Calculated properties

When Zn₂Cd₂STe₃ (space group #6) is calculated with OFR2, the calculated smallest direct gap is 0.174 eV. When Sn₂Al₄TeS (space group #82) is calculated with HSE06 hybrid DFT, the calculated smallest direct gap is 1.419 eV. We ran HSE06 hybrid DFT on TaBiCaBaO₆ (space group #146) and found that its calculated smallest direct gap is 4.094 eV. When SrO₂ (space group #63) (using the CaO₂ cell parameters) is calculated with PBEsol+D3, the calculated smallest direct gap is 2.826 eV. We ran HSEsol on Ag₂KPSe₄ (space group #121) (using the KAg₂PS₄ cell parameters) and found that its calculated smallest direct gap is 1.667 eV. We ran OFR2 on baddeleyite-type NbNO (space group #14) and found that its calculated smallest direct gap is 1.802 eV. As measured, NbNO (P21/c) has a band gap of 2.1 eV (film). When Al₃P₂As (space group #119) (+3% biaxial strain parallel to (001), zero out-of-plane strain) is calculated with DD-RSH-CAM, the calculated smallest direct gap is 2.694 eV. We ran AM05 on ZrBi₂O₅ (space group #36) and found that its calculated smallest direct gap is 2.705 eV. We ran r²SCAN+D3(BJ) on MoSnS₄ (space group #160) and found that its calculated smallest direct gap is 1.186 eV. When BiInNa₂I₆ (space group #146) is calculated with DD-PBE0, the calculated smallest direct gap is 2.671 eV. When YSi₂NbO₈ (space group #82) is calculated with SCAN+rVV10, the calculated smallest direct gap is 3.099 eV. We ran SCAN on ScAgMgTe₃ (space group #8) and found that its calculated smallest direct gap is 1.651 eV. When tetragonal HfO₂ (at 2.5 GPa) is calculated with GGA-PBEsol, the calculated smallest direct gap is 4.681 eV. Experimentally, HfO2 (phase not stated) at ambient pressure has a smallest direct gap of 5.9 eV. We ran DD-PBE0 on GeSiO₄ (space group #65) and found that its calculated smallest direct gap is 6.102 eV. When CuAu-ordered AlGaAs₂ (space group #115) (-2.25% biaxial strain parallel to (100), zero out-of-plane strain) is calculated with DD-r²SCANH, the calculated smallest direct gap is 1.944 eV. When wurtzite ZnTe (+2.4% biaxial strain parallel to (0001)) is calculated with r²SCAN0, the calculated smallest direct gap is 2.983 eV. Measurements on ZnTe (P63mc) find a band gap of 2.3 eV (nanostructure, micro-photoluminescence of single nanowires at room temperature). We ran DD-r²SCANH on WSrBa₂O₆ (space group #225) and found that its calculated smallest direct gap is 5.260 eV. We ran evGW0@r²SCAN on InRhTiMg (space group #216) (using the MgTiRhAl cell parameters) and found that its calculated smallest direct gap is 1.628 eV. We ran PBEsol0 on AlCdSbSe (space group #160) (-3.6% biaxial strain parallel to (0001)) and found that its calculated smallest direct gap is 1.570 eV. We ran HSE06 hybrid DFT on Al₂NP (space group #156) (at 7.5 GPa) and found that its calculated smallest direct gap is 0.346 eV. When 2H-NiBaO₃ (-3% strain along the [0001] axis, no transverse cell relaxation) is calculated with GGA-PBEsol, the calculated smallest direct gap is 1.115 eV. We ran GW (G0W0@r²SCAN) on GeSi₅ (space group #44) (using the SnSi₅ cell parameters) and found that its calculated smallest direct gap is 1.790 eV. We ran DFT-LDA on Ge₃Si (space group #51) and found that its calculated smallest direct gap is 0.574 eV. We ran r²SCAN+D3(BJ) on AlGa₂BP₄ (space group #160) (-2.25% biaxial strain parallel to (112̄0)) and found that its calculated smallest direct gap is 0.995 eV. We ran r2SCAN meta-GGA on V₂TiBaO₈ (space group #164) (using the BaHfV₂O₈ cell parameters) and found that its calculated smallest direct gap is 2.602 eV. When Zn₄MgS₃Te₂ (space group #44) (ε_[100] = +1%, uniaxial) is calculated with r2SCAN meta-GGA, the calculated smallest direct gap is 1.679 eV. We ran GGA-PBEsol on Al₂Li₂SSe₃ (space group #5) and found that its calculated smallest direct gap is 2.965 eV. When In₂Li₂STe₃ (space group #5) is calculated with DD-r²SCANH, the calculated smallest direct gap is 2.679 eV. When ZrBaO₃ (space group #140) (+1.5% biaxial strain parallel to (001)) is calculated with HSE06 hybrid DFT, the calculated smallest direct gap is 4.678 eV. As measured, unstrained ZrBaO3 (cubic perovskite, Pm-3m) has a smallest direct gap of 4.89 eV (UV-visible transmittance). When γ-GeSi₂N₄ (at 5 GPa) is calculated with PBEsol+D3(BJ), the calculated smallest direct gap is 3.314 eV. When Ti₂Si₅C₇ (space group #160) is calculated with HSE06 hybrid DFT, the calculated smallest direct gap is 1.926 eV. We ran r²SCAN+D4 on ZnCdO₂ (space group #156) (remark: doubtful: the gap is so narrow that the bands may be crossed or inverted) and found that its calculated smallest direct gap is 0.021 eV.